Computed values

| crystal | symmetry | case | method | remark | result | experimental value |
|---|---|---|---|---|---|---|
| BaSiO₃ | R-3m | - | PBEsol | - | shear modulus (Hill average) 92.92 GPa; Young's modulus (Hill average) 230.2 GPa; elastic constant C11 271.8 GPa; elastic constant C12 97.03 GPa; elastic constant C13 45.47 GPa | - |
| LaCuPb | P6₃mc | under biaxial strain of +1.5% in the (10-10) plane | HSE06 | - | volume 26.1 Å³/atom | - |
| C₁₀H₁₄O₄Pt | P-1 | external pressure of 3 GPa | r2SCAN+rVV10 | without LO-TO splitting | highest zone-center phonon 3217 cm-1 | - |
| Li₂WF₆ | P-31m | P-31m ordering, 33% unlike pairs | PBEsol | - | volume 10.7 Å³/atom | - |
| Cd₅OTe₄ | I-4m2 | - | PBEsol | - | calculated smallest direct gap 0.391 eV | - |
| C₈H₁₂Cl₄N₄O₂V₂ | P-1 | - | rVV10 | - | volume 13.0 Å³/atom | volume = 13.76 Å³/atom (120 K, diffraction) |
| CdTiO₃ | Pna2₁ | (010) biaxial strain, ε∥ = -2.25%, ε⊥ = 0 | PBEsol | - | mean distance to the nearest neighbour 1.993 Å; shortest distance from Ti to its first shell of neighbours 1.934 Å; longest distance from Ti to its first shell of neighbours 1.950 Å | - |
| Mg2Pb2Zn3S7 | Cm | - | PBEsol | - | formation energy -0.80 eV/atom | - |
| AuTlI₄ | C2/m | - | r2SCAN+rVV10 | - | electron effective mass 0.39 m_e | - |
| MgTi₄N₅ | Immm | - | PBEsol | - | lowest optical phonon at the zone centre (negative if imaginary) 166.0 cm⁻¹ | - |
| Nb₆Co₇ | R-3m | with the lattice vectors of Nb₆Pd₇ | PBEsol | - | calculated band gap 0.00 eV | - |
| Ba2LaRhO6 | C2/m | - | BEEF-vdW | - | density of states within about 0.2 eV of the Fermi level 0.416 states/eV per atom; spin polarisation near the Fermi level -98.17 %; largest spin moment on one atom 1.100 μB | - |